Simulation summary

With DFT (r2SCAN), we obtain for tetragonal LiAg3 [I4/mmm] a heat of formation of -0.12 eV per atom.

Calculations on tetragonal CaAg4Al8 (100) [I4/mmm] with DFT (r2SCAN) yield an E_surf of 0.89 J m⁻².

Calculations on orthorhombic FeTi6N4 [Cmcm] with r²SCAN+rVV10, for the best-conducting or the mean polarisation (remark: above a zero of ε1 at 1.56 eV that is too damped to count) yield a lowest plasmon energy (best-conducting or mean polarization) of 12.26 eV.

With hybrid DFT (HSE06), we obtain for hexagonal Zn4In2O7 [P63/mmc] a calculated smallest direct gap of 2.27 eV.

Calculations on Mg3ZnO4 [Pmn21] with DFT (r2SCAN) yield a density of 3.56 g/cc, a formation energy with respect to competing phases of 82 meV per atom and an E_coh of 4.80 eV per atom.

With a thermal average over PBEsol's bands (fitted to HSE06's), we obtain for tetragonal BeSiP2 [I-42d] an electron conductivity mass m*c of 0.35 m_e.

With r²SCAN, with independent particles, we obtain for trigonal V2Ru3Si [P-3m1] a k_film(193 nm) of 2.56, a film n at 193 nm of 1.27 and a thickness for OD 3 at 193 nm of 43 nm.

With Boltzmann equation in r²SCAN, with Te's mass set to 32.1, we obtain for monoclinic Zn3TeS2 [Cc] (temperature: 300, mass of: Te, mass: 32.1) a wave-like tunneling fraction of the lattice thermal conductivity at room temperature from the Boltzmann transport equation in r2SCAN with the mass of one element altered of 1.67 %, a relative weight of four-phonon processes in the scattering of heat-conducting phonons at room temperature after changing the mass of one atomic species (r2SCAN Boltzmann transport) of 16.3 %, a Λ50 at room temperature (phonon BTE, r2SCAN, mass of one element changed) of 254.4 nm, a lattice thermal conductivity along the a axis at room temperature from the Boltzmann transport equation in r2SCAN with the atomic mass of one element changed of 19.89 W/(m·K), a b-axis lattice thermal conductivity at room temperature (BTE, r2SCAN) with the atomic mass of one element changed of 18.15 W/(m·K) and a lattice thermal conductivity along the c axis at room temperature (BTE, r2SCAN, one element's mass modified) of 18.39 W/(m·K).

Calculations on tetragonal Li2HgGeO4 [I-42m] with hybrid DFT (HSE06) yield an average volume per atom of 11.8 Å³ per atom.

With phonons alone in PBEsol, with the spins held in order, at 300 K, we obtain for orthorhombic Mn2Pd5Zn [Pbam] a phonon-limited electron MFP at room temperature of 42.6 nm and a phonon-limited electrical resistivity at room temperature of 5.15 μΩ cm.

Calculations on CrNbO5 [P4/n] with r²SCAN+U+rVV10 yield a compression modulus of 49 GPa.

Calculations on rhombohedral Sb2TeI [R-3m] with r²SCAN+rVV10 yield a density of 5.76 g/cc, a formation energy with respect to competing phases of 25 meV per atom and an E_coh of 2.56 eV per atom.

With DFT (r2SCAN), we obtain for rhombohedral MgSO3 [R-3] a density of 2.94 g/cc, a formation energy with respect to competing phases of 76 meV per atom and an E_coh of 4.66 eV per atom.

Calculations on trigonal Ta2N (01-13) [P-3m1] with DFT (r2SCAN) yield an E_surf of 2.73 J m⁻².

Calculations on the (211) surface of LiTiGa6 [P4/mmm] with DFT (r2SCAN) yield an E_surf of 0.92 J m⁻².

Calculations on the (11-1) surface of NiAsO3 [P1] with r²SCAN+U (remark: may be polar) yield an E_surf of 0.92 J m⁻².

Calculations on cubic Laves phase GdCo2 with DFT (r2SCAN) yield a heat of formation of -0.08 eV per atom.

With Boltzmann equation in r²SCAN, we obtain for tetragonal Hg2GeSiAs4 [I-4] (remark: without scattering by electrons) a max/min LTC anisotropy at room temperature (DFT-r2SCAN + BTE) of 1.17, a r2SCAN BTE phonon thermal conductivity κph in the direction of poorest heat conduction at room temperature of 0.99 W/(m·K) and an average lattice thermal conductivity at room temperature (r2SCAN) of 1.1 W/(m·K).

With DFT (r2SCAN), we obtain for tetragonal Fe7Ge (101) [I4/mmm] an E_surf of 2.13 J m⁻².

With DFT (r2SCAN), we obtain for Nb4SiC3 [P63/mmc] a relative spread of the superconducting gap over the Fermi surface (r2SCAN, with any SOC correction) of 21 %, a r2SCAN London penetration depth λL in the clean limit, including any SOC correction of 64 nm, a clean-limit coherence length (r2SCAN, with any SOC correction) of 30 nm, a λ⟨ω²⟩ (r2SCAN, with any SOC correction) of 1116 meV² and an ω_log (r2SCAN, with any SOC correction) of 24.8 meV.

Calculations on cubic MgHg3S4 [P-43m] with DFT (r2SCAN) yield a density of 6.23 g/cc, a formation energy with respect to competing phases of 39 meV per atom and an E_coh of 2.43 eV per atom.

With isotropic Eliashberg theory in r²SCAN, we obtain for hexagonal Sc5Si3 [P63/mcm] a Tc (iso. Eliashberg, r2SCAN, incl. any SOC correction) of 0.0 K.

When MgSiAs2 (I-42d) is measured, the band gap is 1.83 eV. With G0W0 with spin-orbit coupling, we obtain for chalcopyrite MgSiAs2 a calculated band-gap energy of 2.08 eV.

With r²SCAN+rVV10, we obtain for monoclinic NaNbS6 [Cc] a calculated band-gap energy of 1.84 eV.

Calculations on orthorhombic Mg2InAsN4 (110) [Pmn21] with DFT (r2SCAN) yield an E_surf of 1.49 J m⁻².

Calculations on rhombohedral Sr3Sb2Te2S4 [R-3m] with r²SCAN+rVV10 yield a net spin moment of 0.00 μB per atom.

With DFT (r2SCAN), we obtain for monoclinic Hg2BeTe3 (101) [Cc] an E_surf of 0.21 J m⁻².

Calculations on monoclinic LaMoO4 [P21/c] with hybrid DFT (HSE06) yield a net spin moment of 0.00 μB per atom.

With DFT (r2SCAN), we obtain for rhombohedral Na5Sn2 [R-3m] a compression modulus of 21 GPa.

Calculations on rhombohedral Lu2(CN2)3 [R-3c] with DFT (r2SCAN) yield a compression modulus of 85 GPa.

Calculations on orthorhombic Gd3NbO7 [Cmcm] with DFT (r2SCAN) yield a heat of formation of -3.56 eV per atom.

As measured, PrNi (Cmcm) has a volume of 22.06 Å³/atom (diffraction). Calculations on CrB-type PrNi with r²SCAN, at 300 K with vibrations yield an equilibrium volume at room temperature (r2SCAN + phonons) of 22.55 Å³ per atom.